AgAu2 (Immm), -4.5% biaxial strain in the (001) plane, other dimensions held by PET-OMat-S (machine-learned potential) (remark: without LO-TO splitting) => highest Γ-point phonon frequency 168 1/cm
inverse perovskite Ca3SnO, under biaxial strain of -1.5% in the (001) plane by DFT-PBEsol (remark: without LO-TO splitting) => highest Γ-point phonon frequency 336 1/cm
3R β-In2Se3 by DFT (LDA) (remark: without LO-TO splitting) => highest Γ-point phonon frequency 197 1/cm [measured: In2Se3 (3-layer polytype, R3m): highest zone-centre phonon 250 cm⁻¹ (295 K, micro-Raman)]
BaCaZr2O6 (Amm2) by DFT-PBE (remark: without LO-TO splitting) => highest Γ-point phonon frequency 739 1/cm
h-BN (P63/mmc), -2.4% uniaxial strain along [11-20], other dimensions held by GFN1-xTB (tight binding) (remark: without LO-TO splitting) => highest Γ-point phonon frequency 1339 1/cm [measured: unstrained BN (hexagonal, P63/mmc): highest zone-centre phonon 1370 cm⁻¹ (Lorentz oscillator parameters from literature infrared data)]
orthorhombic ZrGeO4 (Cmmm) by SevenNet-l3i5 (machine-learned potential) (remark: without LO-TO splitting) => highest Γ-point phonon frequency 740 1/cm [measured: ZrGeO4 (I41/a): highest zone-centre phonon 802 cm⁻¹ (powder, Raman spectroscopy)]
Al2O3 (R-3) by DFT-PBEsol (remark: without LO-TO splitting) => highest Γ-point phonon frequency 727 1/cm [measured: Al2O3 (corundum, R-3c): highest zone-centre phonon 751 cm⁻¹ (ceramic, Raman backscattering)]
orthorhombic ordered Si0.5Ge0.5 (Imm2), under biaxial strain of -1.5% in the (100) plane by GFN1-xTB (tight binding) (remark: without LO-TO splitting) => highest Γ-point phonon frequency 431 1/cm [measured: Si0.5Ge0.5 (diamond-type random alloy, Fd-3m): highest zone-centre phonon 490 cm⁻¹ (film, 300 K, Raman scattering)]
cubic LuAu2In (Fm-3m) by PET-OMAD-S (machine-learned potential) (remark: without LO-TO splitting) => highest Γ-point phonon frequency 112 1/cm
WRe3S4Te4 (R3m) by PET-MAD-S 1.6 (machine-learned potential) (remark: without LO-TO splitting) => highest Γ-point phonon frequency 398 1/cm
orthorhombic Li2CuP (Cmcm) by PET-OMat-S (machine-learned potential) (remark: without LO-TO splitting) => highest Γ-point phonon frequency 423 1/cm
KI, ultrathin sheet, cell parameters taken from TlI by MACE-MPA-0 (machine-learned potential) (remark: without LO-TO splitting) => highest Γ-point phonon frequency 100 1/cm
CsRbClI (P4mm), -3.6% biaxial strain in the (001) plane by DFT-PBEsol (remark: without LO-TO splitting) => highest Γ-point phonon frequency 112 1/cm
WMo3N4 (P-6m2) by PET-OMAD-S (machine-learned potential) (remark: without LO-TO splitting) => highest Γ-point phonon frequency 640 1/cm
monoclinic SnGeSiN4 (Cm) by PET-OMat-S+D3(BJ) (machine-learned potential) (remark: without LO-TO splitting) => highest Γ-point phonon frequency 814 1/cm
orthorhombic ordered In0.75Ga0.25S (Cmmm), cell parameters taken from In3GaSe4 by DFT-PBEsol (remark: without LO-TO splitting) => highest Γ-point phonon frequency 193 1/cm
tetragonal NaSb (P4/mmm), under biaxial strain of +2% in the (001) plane by PET-OMat-S (machine-learned potential) (remark: without LO-TO splitting) => highest Γ-point phonon frequency 166 1/cm
BiTi2SbO6 (Cm) by PET-OMat-S (machine-learned potential) (remark: without LO-TO splitting) => highest Γ-point phonon frequency 676 1/cm
B2 TiRu (Pm-3m) by DFT (r2SCAN) (remark: without LO-TO splitting) => highest Γ-point phonon frequency 230 1/cm
ordered W0.5Mo0.5SSe, ultrathin sheet, +1.5% equibiaxial in-plane strain by GFN1-xTB (tight binding) (remark: without LO-TO splitting) => highest Γ-point phonon frequency 389 1/cm
rhombohedral Hf2Nb2TaC5 (R3m) by SevenNet-l3i5 (machine-learned potential) (remark: without LO-TO splitting) => highest Γ-point phonon frequency 649 1/cm
orthorhombic PbSe (Cmcm), uniaxial strain ∥ [100]: +1.2% by DFT (LDA) (remark: without LO-TO splitting) => highest Γ-point phonon frequency 146 1/cm
YGaAl2N4 (Pm), on the lattice of InGaAl2N4 by DFT (r2SCAN) (remark: without LO-TO splitting) => highest Γ-point phonon frequency 791 1/cm
cubic AuSn2 (Fm-3m) by DFT (LDA) (remark: without LO-TO splitting) => highest Γ-point phonon frequency 108 1/cm